Simulation summary

Formula, Space group, System, Theory, Remark, Result, measured
PSe3Sn4, I4/mmm, -, PET-MAD-S 1.6 (machine-learned potential), -, Hill-averaged shear modulus G_H 28.20 GPa; isotropic Young's modulus in the Voigt–Reuss–Hill (VRH) scheme 72.64 GPa; C11 125.3 GPa; C12 27.31 GPa; C13 24.23 GPa; C33 112.7 GPa, -
C2CrMo3N2, P3m1, "(11-20)-oriented surface, thickness t = 4.2 Å", r2SCAN+rVV10, doubtful: it includes the strain energy of another functional's geometry, surface energy σ 3.37 J/m², -
CdSiP2, I-42d, "Ga substituting for Si, 1 in 8", PET-OMat-S (machine-learned potential), -, substitution energy E_sub 0.02 eV, -
HfTe5, Cmcm, "sodium atom occupying a hafnium lattice site (Na_{Hf}), 1 in every 6 substituted", HSE06, -, calculated occupied-unoccupied gap 0.000 eV, -
As2BaCaZn, Cmc21, -, PBEsol, -, a-axis lattice constant 4.315 Å; b-axis lattice constant 17.11 Å; lattice parameter c 7.030 Å; density 5.025 g/cm3; mean nearest-neighbour (NN) spacing 2.774 Å; minimum nearest-neighbour distance 2.546 Å, -
AuCl2, Cmce, -, HSE06+D3(BJ), -, average volume per atom 24.6 Å³ per atom, AuCl2 (P-1): volume 25.38 Å³/atom (diffraction)
Ga3InN2Sb2, R3m, "(11-20)-oriented surface, thickness t = 7.6 Å", PBEsol, -, IP 4.53 eV, -
CdSn5Te6, C2/m, -, PBEsol, -, average volume per atom 30.2 Å³ per atom, -
YCo2AlC, Cmcm, "Hf substituting for Y, 1 in 6", r²SCAN, -, substitution energy E_sub 0.36 eV, -
Ta4ZnGaC2, P-6m2, "(11-20) surface, 7.7 Å film", r²SCAN, -, average DOS within approximately ±0.2 eV of the Fermi level 0.455 states/eV per atom, -
LaAgAl4Ge2, R-3m, "(10-10) surface, 4.9 Å film", PBEsol, -, calculated energy gap 0.00 eV, -
Mg3Rh4V, P4/mmm, "(110)-oriented surface, thickness t = 4.3 Å", HSE06, doubtful: it includes the strain energy of another functional's geometry, surface energy σ 1.72 J/m², -
alpha-HgS, -, -, HSE06, -, calculated largest energy gap near the Fermi level 2.213 eV; calculated occupied-unoccupied gap 2.213 eV, band gap 2.0 eV (red form)
B12BaY, Fm-3m, "lanthanum atom occupying a barium lattice site (La_{Ba}), 1 in every 4 substituted", r2SCAN+SOC, -, substitution energy E_sub -0.81 eV, -
WMo2SnS8, P3m1, "neutral Mo vacancy (site 2 of 2), 36-atom cell", HSEsol, -, average DOS within approximately ±0.4 eV of the Fermi level 0.047 states/eV per atom, -
CoIr2, I4/mmm, "(101)-oriented surface, thickness t = 10.3 Å", r²SCAN, -, work function 4.84 eV, -